With PBE, we obtain for rhombohedral AgEuO$_{2}$ (R$\bar{3}$m) a mean atomic volume of 17.9 Å^3/atom.

Calculations on cubic NiSi$_{2}$ (nickel disilicide) (Fm$\bar{3}$m) with PBE yield a N(E) within ~0.2 eV of E$_{F}$ of 0.303 states/eV per atom and a mean Fermi speed of 6.880 10⁵ m/s.

Calculations on InAlSn4P2 (P-6m2) with rVV10 (remark: doubtful) yield a density of states at the Fermi level of 0.495 states/eV per atom.

Calculations on tetragonal La$_{2}$ZnO$_{4}$ (I4/mmm) with AM05 yield a calculated E$_{g}$ of 0.68 eV.

With PBEsol, we obtain for cubic AcH$_{2}$ (actinium dihydride) (Fm$\bar{3}$m) (-2.25% [111] uniaxial strain, lateral dimensions fixed) a N(E) within ~0.2 eV of E$_{F}$ of 0.296 states/eV per atom, a mean Fermi speed of 5.749 10⁵ m/s, a strain energy per atom of 3.373 meV/atom and a stress along the uniaxial loading direction (positive for tension) of -2.770 GPa.

With optB88-vdW, we obtain for 3R-WS2 (R3m) (+2% biaxial strain in the (10-10) plane, other dimensions held) a lowest ω$_{opt}$(Γ) (< 0 if imaginary) of 282.1 1/cm.

Calculations on KO4I (I41/a) (on the lattice of KO4Br) with PBEsol yield a CBM effective mass of 0.67 m₀.

Calculations on SrGeAs2 (P3m1) with PBE (remark: doubtful: it includes the strain energy of another functional's geometry) yield a ΔE$_{f}$ of -0.16 eV per atom.

With PBE, we obtain for tetragonal CdSnN$_{2}$ (cadmium tin nitride) (P$\bar{4}$m2) (with the lattice vectors of ZnSnN$_{2}$) a bulk modulus B$_{0}$ of 219 GPa.

With PET-MAD-S 1.6+D3(BJ) (machine-learned potential), we obtain for trigonal GaIn$_{7}$TeSe$_{7}$ (P3m1) a lowest ω$_{opt}$(Γ) (< 0 if imaginary) of 11.54 1/cm.

In the lab, unstrained PbTiO3 (tetragonal perovskite, P4mm) shows a highest zone-centre phonon of 626.8 cm⁻¹ (ceramic, 300 K, unpolarised Raman). With PBEsol, we obtain for tetragonal lead titanium oxide (+1.5% (100) biaxial strain) (remark: without LO-TO splitting) a highest phonon wavenumber at q = 0 (without LO–TO splitting) of 679 1/cm.

With RPBE, we obtain for tetragonal Zr$_{3}$HfO$_{8}$ (P$\bar{4}$2m) (-3% (110) biaxial strain) (remark: doubtful) a CBM effective mass of 1.36 m₀.

With PBE, we obtain for Al5GaN6 (P31m) a bulk modulus B$_{0}$ of 190 GPa.

Calculations on rhombohedral HfZnO$_{3}$ (R3c) (+3% shear deformation between [11$\bar{2}$0] and [0001]) with PBEsol yield a strain energy per atom of 2.571 meV/atom and a shear stress τ of 2.403 GPa.

Calculations on cubic Sn$_{4}$Se$_{3}$S (Pm$\bar{3}$m) with PBE yield a cell length a of 6.003 Å, a D$_{calc}$ of 5.711 g cm⁻³ and a nearest-neighbor distance averaged over all atoms of 3.001 Å.

With SCAN, we obtain for orthorhombic Co$_{2}$Ge (dicobalt germanide) (Pnma) a N(E) within ~0.4 eV of E$_{F}$ of 0.694 states/eV per atom, a spin polarisation near the Fermi level of -39.21 % and a largest atomic spin magnetic moment of 1.214 Bohr magnetons.